Calculated properties

At the r²SCAN+rVV10 level, ScBi2LaO6 in P21 shows a formation enthalpy of -2.54 eV atom⁻¹.
At the r²SCAN+rVV10 level, Al2ZnNaN3 in Pbca shows a formation enthalpy of -1.00 eV atom⁻¹.
At the r²SCAN level, AlSr2S3 in P2/c shows a formation enthalpy of -1.72 eV atom⁻¹.
At the r²SCAN level, GeRuSiO6 in P21 shows a formation enthalpy of -1.94 eV atom⁻¹.
At the r²SCAN+rVV10 level, Bi2Te3 in Immm shows a formation enthalpy of -0.17 eV atom⁻¹. Experimentally, Bi2Te3 (R-3m) has a formation enthalpy of -77.4 kJ/mol, or -0.16 eV/atom (298 K).
At the r²SCAN level, RbNiO2 in P-1 shows a formation enthalpy of -1.29 eV atom⁻¹.
According to r²SCAN, Zn2CoSi in F-43m has a formation enthalpy of 0.16 eV atom⁻¹.
According to r²SCAN, NbHf2O6 in P21/c has a formation enthalpy of -3.44 eV atom⁻¹.
At the r²SCAN level, Mg3La2N4 in C2/c shows a formation enthalpy of -1.09 eV atom⁻¹.
According to r²SCAN+rVV10, Bi3ScAs4 in R-3m has a formation enthalpy of -0.32 eV atom⁻¹.
At the r²SCAN+U level, V2PdMgO6 in C2/m shows a formation enthalpy of -2.20 eV atom⁻¹.
At the r²SCAN level, Y4MnN5 in C2/m shows a formation enthalpy of -1.68 eV atom⁻¹.
According to r²SCAN+U, TaCo7O12 in R3 has a formation enthalpy of -1.48 eV atom⁻¹.
At the r²SCAN+rVV10 level, Ni3VP3 in Pmn21 shows a formation enthalpy of -0.57 eV atom⁻¹.
At the r²SCAN+U level, NiZnCu2O5 in Cmmm shows a formation enthalpy of -0.82 eV atom⁻¹.
At the r²SCAN level, Sc2SiBr2 in P-3m1 shows a formation enthalpy of -1.44 eV atom⁻¹.
According to r²SCAN, Mg7B in P-3m1 has a formation enthalpy of -0.03 eV atom⁻¹.
According to r²SCAN, NbCuO4 in C2/m has a formation enthalpy of -1.70 eV atom⁻¹.
At the r²SCAN+rVV10 level, MnCo3Se4 in P-3m1 shows a formation enthalpy of -0.38 eV atom⁻¹.
According to r²SCAN, GeRu2O6 in Cmmm has a formation enthalpy of -1.36 eV atom⁻¹.
At the r²SCAN+U level, Fe2SiO4 in I-42d shows a formation enthalpy of -2.17 eV atom⁻¹. As measured, Fe2SiO4 (fayalite, Pnma) has a formation enthalpy of -1479.9 kJ/mol (298 K).
According to r²SCAN, Mo3N4 in Pbcn has a formation enthalpy of -0.55 eV atom⁻¹.
At the r²SCAN level, Pt7Mg in Fm-3m shows a formation enthalpy of -0.35 eV atom⁻¹. In the lab, Pt7Mg (Fm-3m) shows a formation enthalpy of -211.2 kJ/mol (powder, 298 K, solution calorimetry in liquid tin).
According to r²SCAN, Zr2CN4 in P63/mmc has a formation enthalpy of -1.28 eV atom⁻¹.